Task: estimate the r2SCAN+U result for NaLi2MoF6 in R3.
Answer: calculated density 3.51 g/cc and energy relative to competing phases 14 meV/atom

Task: estimate the GGA-PBE result for ScMn2P2 in I4/mmm.
Answer: largest site-resolved magnetic moment 0.84 μ_B, magnetization 0.00 T, modulus of the electron spin polarization P(EF) 0.0 % and lowest energy among non-FM spin configurations, referenced to FM -14 meV per magnetic atom

Task: estimate the GGA-PBE result for GdPdIn in P-62m.
Answer: calculated density 9.23 g/cc, energy relative to competing phases -48 meV/atom, atomisation energy per atom 4.05 eV/atom and total density of states (TDOS) at EF 0.89 per eV per atom

Q: What does r2SCAN with spin-orbit coupling give for Cs3NaPb4 in Cmcm?
A: The spin splitting at the top of the valence band with the r2SCAN meta-GGA is 0.000 meV, the r2SCAN-calculated Rashba SOC parameter α of the VB edge is 0.00 eV Å, the r2SCAN spin splitting at the conduction band minimum is 0.000 meV, the Rashba parameter at the conduction band minimum (r2SCAN) is 0.00 eV Å and the r2SCAN VBM valley splitting is 0.000 meV.

Q: What does r2SCAN meta-GGA give for MgPtSi in P-62m?
A: The magnetization M is 0.00 μ_B/atom.

Q: What does GGA-PBE give for Ba2CePtO6 in Fm-3m?
A: The E_f is -2.39 eV/atom.

Task: estimate the GGA-PBE result for HP-LaPdSn.
Answer: E_f -0.94 eV/atom

Q: What does r2SCAN meta-GGA give for Ti2Al5Si in I-4m2?
A: The atomic volume is 15.1 Å³/atom.

Q: What does GGA-PBE give for CsCoSn2S6 in P-31m?
A: The E_f is -0.63 eV/atom.

Q: What does r2SCAN meta-GGA give for Ta2PdSe in C2/m?
A: The shear modulus μ is 80 GPa and the Young modulus is 207 GPa.

Q: What does HSE06 hybrid DFT give for Pr2O3 (praseodymium sesquioxide) in R-3c?
A: The calculated density is 6.38 g/cc.
When Pr2O3 (phase not stated) is measured, the density is 7.07 g/cm³ (293 K).

Q: What does r2SCAN+U+rVV10 give for Li13Cr5O18 in C2/c (remark: the magnetic order is undecided)?
A: The largest site-resolved magnetic moment is 1.63 μ_B and the magnetization is 0.28 T.

Task: estimate the rev-vdW-DF2 result for beta-lead monoxide.
Answer: interlayer slip barrier per unit area 3.06 meV/Å² and sliding barrier ΔE_slide (larger value if there are two inequivalent gaps) 3.06 meV/Å²

Q: What does r2SCAN meta-GGA give for Sr2Ir3Zn in P63/mmc?
A: The calculated density is 11.74 g/cc, the atomisation energy per atom is 4.71 eV/atom and the total density of states (TDOS) at EF is 0.667 per eV per atom.

Task: estimate the r2SCAN+D3 result for Hg2Cl in R-3m.
Answer: calculated Eg 1.42 eV

Q: What does GGA-PBE give for KNaO in C2/c?
A: The calculated density is 2.18 g/cc, the energy relative to competing phases is 38 meV/atom and the atomisation energy per atom is 2.76 eV/atom.

Q: What does r2SCAN meta-GGA give for Ag3F8 in P-1?
A: The calculated density is 5.08 g/cc, the energy relative to competing phases is 11 meV/atom and the atomisation energy per atom is 2.63 eV/atom.

Task: estimate the r2SCAN meta-GGA result for Na13Ca2U2P3 in R-3m.
Answer: magnetization M 0.00 μ_B/atom

Task: estimate the r2SCAN+rVV10 result for PdI2Br in Cc.
Answer: magnetization M 0.00 μ_B/atom

Task: estimate the r2SCAN meta-GGA result for BaLaMn2O6 in R32.
Answer: E_f -2.78 eV/atom

Q: What does GGA-PBE give for Tb2ReOs3 in P6_3/mmc?
A: The calculated density is 16.22 g/cc, the energy relative to competing phases is -6 meV/atom and the total density of states (TDOS) at EF is 1.08 per eV per atom.

Q: What does GGA-PBE give for BaLa3O4N in Cmc2_1?
A: The magnetization M is 0.00 μ_B/atom.

Q: What does r2SCANh give for RbInCrF4 in Cm?
A: The atomic volume is 20.0 Å³/atom.

Q: What does r2SCAN meta-GGA give for AlAsO4 in I-4?
A: The atomic volume is 16.3 Å³/atom.
Experiment gives AlAsO4 (P3121) a volume of 13.68 Å³/atom (diffraction).